Calculated properties

In experiments on Si (Cmcm), a = 3.818, b = 10.692, c = 12.637 Å (powder X-ray diffraction, on the paper's own axes). In experiments on Si (Si24, Cmcm) at ambient pressure, the density is 2.163 g/cm³. Calculations on open-framework silicon (Si24) (Cmcm) (pressure: 4 GPa) with DFT-PBE yield a unit cell dimension a of 3.791 angstrom, a lattice constant b of 10.62 angstrom, a c lattice constant of 12.51 angstrom, a crystallographic density Dx of 2.221 g cm⁻³, a mean NN distance of 2.316 angstrom and a minimum first-shell distance around Si of 2.315 angstrom.
Calculations on MgO7Zn6 (Cm) with DFT-PBE yield a cell volume per atom of 12.4 Å³/atom.
With PBE+U, we obtain for Co2Na4O5 (P21/c) a theoretical gap between occupied and unoccupied bands at the sampled k-points (may overestimate the band gap, reported as 0 below 0.1 eV) of 1.46 eV.
As measured, MgO2Zn (alloy, P63mc) has a band gap of 4.5 eV (film). Calculations on MgO2Zn (P-1) with DFT-PBE yield a theoretical energy gap of 1.99 eV.
Calculations on Al4Co (I4/m) (uniaxially strained by +0.8% along [001]) with DFT-PBEsol yield a theoretical energy gap of 0.00 eV.
Calculations on InCr2Mn3O9 (P63cm) with PBE+U yield a magnetization M of 1.20 μB/atom.
With PET-OMAD-S (machine-learned potential), we obtain for Ca2CdH6 (I4/mmm) a formation enthalpy of -0.31 eV atom⁻¹.
Calculations on As2CoNa2Ni (P-4m2) with PET-OMat-S (machine-learned potential) yield a lowest Γ-point phonon frequency excluding acoustic modes (imaginary reported as negative) of 102.3 1/cm.